DFT results

At the SevenNet-0 (machine-learned potential) level, CsLuScF7 (Amm2, #38) shows an isotropic aggregate V_S of 2.652 km/s and an elastic-constant Debye temperature T_D of 347.7 K.
According to PBEsol, In2C3N6 (C2/m, #12) ([100] axis strained uniaxially by -3%) has a softest optical mode frequency at q = 0 (negative if unstable) of 86.12 cm⁻¹.
At the LDA level, Ca3PBr3 (Pm-3m, #221) (remark: without LO-TO splitting) shows a highest-frequency Γ mode without LO–TO splitting of 244 cm⁻¹.
At the LDA level, NbS2 (C2/m) shows a calculated electronic band gap of 0.00 eV. In the lab, NbS2 (P63/mmc) shows a band gap of 0 eV (a metal, no gap).
According to PET-OMAD-S (machine-learned potential), BaCdIn3 (I4mm) has an E_form of -0.39 eV/atom.
According to r²SCAN, Ba2CuO3 (Immm, #71) (remark: without LO-TO splitting) has a highest-frequency Γ mode without LO–TO splitting of 465 cm⁻¹.
According to HSE06, ordered Sc3Al0.5Ga0.5N (Fm-3m, #225) has a softest optical mode frequency at q = 0 (negative if unstable) of 112.9 cm⁻¹.
At the PBEsol level, alpha-TiCr2 ([001], [110] shear strain component = +1.12%) (remark: without LO-TO splitting) shows a highest-frequency Γ mode without LO–TO splitting of 424 cm⁻¹.
According to HISS, Sr2YLaIr (P4/mmm) has a DOS within ~0.2 eV of E_F of 0.801 states/eV per atom.
At the HSE06 level, TlAlPAs (R3m) shows a volume of 25.0 A^3/atom.
At the MS0 level, NbRuAl2 (P4/mmm) shows an E_form of -0.57 eV/atom.
At the MACE-MPA-0 (machine-learned potential) level, LaAgOSe (P4/nmm, #129) ([001] axis strained uniaxially by +2%) shows a volume of 20.3 A^3/atom.